With PBEsol, we obtain for B1 TiC a unit cell dimension a of 4.293 Å, a ρ_calc of 5.027 g/cc, a mean nearest-neighbor separation of 2.146 Å and an average distance from C to its 6 nearest neighbors of 2.146 Å. Experiment gives it a = 4.327 Å (NaCl type, bulk) and a density of 4.93 g/cm³ (face-centred cubic, 298 K).
With PET-OMAD-S (machine-learned potential), we obtain for B2 AuZn (Pm-3m) a V/N of 15.3 Å³/atom. When it is measured, the volume is 15.58 Å³/atom (diffraction).
Calculations on Ru2CuAl (Fm-3m) with PBEsol yield a lowest Γ-point phonon frequency excluding acoustic modes (imaginary reported as negative) of 154.8 cm⁻¹.
Calculations on antifluorite Mg₂Si with GW (G0W0@PBE) yield a calculated bandgap of 0.56 eV. Experiment gives it a band gap of 0.77 eV (extrapolated to 0 K).
With r2SCAN, we obtain for 9R Li (R3̄m, #166) a room-temperature resistivity of 9.2 μΩ cm. When Li (Im-3m) is measured, the resistivity is 9.35 μΩ cm (298 K).
With GW (G0W0@PBE), we obtain for GaBAs₂ (P4̄m2, #115) a calculated bandgap of 0.89 eV.
Calculations on rhombohedral Al₄C₃ (pressure: 10 GPa) with PBE yield a mh* (harmonic average over directions) of 0.763 m0.
Calculations on scheelite-type BaMoO₄ (I4₁/a, #88) (pressure: 12 GPa) with r2SCAN yield a calculated bandgap of 4.33 eV. Measurements on BaMoO4 (scheelite, I41/a) at ambient pressure find an optical gap of 4.5 eV (powder, ball-milled 5 h at 500 rpm, crystallite size 24 nm, UV-Vis absorption).
Calculations on AlBNP (P3m1, #156) (pressure: 8 GPa) with PBEsol yield a relative change in volume ΔV/V0 of -4.181 %.
Calculations on rock-salt ScAs (Fm-3m) (+2.4% biaxial strain in the (001) plane, other dimensions held) with PBEsol yield a mean nearest-neighbor separation of 2.705 Å, a distance from arsenic to the closest atom in its first coordination shell of 2.705 Å and a maximum first-shell As–neighbour separation r_max of 2.770 Å.
Calculations on NaCl (-0.75% (001) biaxial strain) with SevenNet-0+D3(BJ) (machine-learned potential) yield a V/N of 21.5 Å³/atom. Experiment gives unstrained NaCl (Fm-3m) a volume of 22.43 Å³/atom (298 K, diffraction).
Calculations on delta-TiH2 (Fm-3m) with PBEsol yield a V/N of 7.0 Å³/atom. When it is measured, the volume is 7.25 Å³/atom (diffraction).